Ni1 P1 Rh1 [#129] was studied in r2SCAN meta-GGA, where its cell volume per atom equals 11.8 Å^3/atom. Within r²SCAN+rVV10, La4N3F [Cmmm] is found to have a cell volume per atom of 18.1 Å^3/atom. Within r²SCANh, vanadium dioxide(B) [#12] is found to have a cell volume per atom of 11.3 Å^3/atom. In experiments on VO2 (C2/m), the volume is 11.42 Å³/atom (diffraction). Ca3YNi8 [R3m] was studied in r2SCAN meta-GGA, where its cell volume per atom equals 15.0 Å^3/atom. chalcopyrite copper aluminum disulfide [#122] was studied in r²SCANh, where its cell volume per atom equals 18.4 Å^3/atom. Experiment gives CuAlS2 (I-42d) a volume of 18.57 Å³/atom (diffraction). B2 C2 Mg1 [#72] was studied in r2SCAN meta-GGA, where its cell volume per atom equals 9.1 Å^3/atom. C15 YRh2 was studied in r2SCAN meta-GGA, where its cell volume per atom equals 17.6 Å^3/atom. When it is measured, the volume is 17.56 Å³/atom (diffraction). Within r²SCAN+rVV10, DySe2 [P4/nmm] is found to have a cell volume per atom of 22.4 Å^3/atom. Ce1 Ir1 Zn2 [#63] was studied in r2SCAN meta-GGA, where its cell volume per atom equals 18.6 Å^3/atom. Mg1 Ta7 W8 [#215] (non-spin-polarized) was studied in r2SCAN meta-GGA, where its cell volume per atom equals 16.8 Å^3/atom. Within r²SCAN+rVV10, Ge1 Sb1 Te3 [#160] is found to have a cell volume per atom of 30.1 Å^3/atom. Within r2SCAN meta-GGA, ZnIn2O4 (zinc indate) [#91] is found to have a cell volume per atom of 12.6 Å^3/atom. Cr1 F5 Mn1 [#15] was studied in r²SCAN+U, where its cell volume per atom equals 12.9 Å^3/atom. In the lab, it shows a volume of 13.26 Å³/atom (diffraction). Fe1 Ir6 O36 Sc17 [#1] was studied in r2SCAN meta-GGA, where its cell volume per atom equals 11.7 Å^3/atom. Within r2SCAN meta-GGA, Ca1 Ga1 P1 [#62] is found to have a cell volume per atom of 21.7 Å^3/atom. ilmenite magnesium metastannate was studied in r2SCAN meta-GGA, where its cell volume per atom equals 11.3 Å^3/atom.